Comparing methods with experiment: lattice constant a

### MgRh6P4 (P-6m2)
| source | value | notes |
|---|---|---|
| r²SCAN | 7.027 Å | calculated |
| GGA-PBEsol | 6.991 Å | calculated |
| lab | 7.029 Å | X-ray diffraction |

### thiospinel CuRh2S4
| source | value | notes |
|---|---|---|
| GGA-PBEsol | 9.718 Å | calculated |
| PBE0 | 9.796 Å | calculated |
| BEEF-vdW | 9.931 Å | calculated |
| HSE | 9.796 Å | calculated |
| GGA-PBE | 9.865 Å | calculated |
| lab | 9.791 Å | diffraction |
| lab | 9.79 Å | spinel |
| lab | 9.788 Å | cuprorhodsite |

### pyrite-type CdSe2
| source | value | notes |
|---|---|---|
| GGA-PBE | 6.747 Å | calculated |
| r²SCAN | 6.682 Å | calculated |
| GGA-PBEsol | 6.612 Å | calculated |
| lab | 6.615 Å | pyrite type, high-pressure phase |

### LaPtSi3 (I4mm)
| source | value | notes |
|---|---|---|
| r²SCAN | 4.362 Å | calculated |
| lab | 4.347 Å | tetragonal BaNiSn3-type, 300 K, powder neutron diffraction |
| lab | 4.347 Å | tetragonal BaNiSn3-type, powder XRD |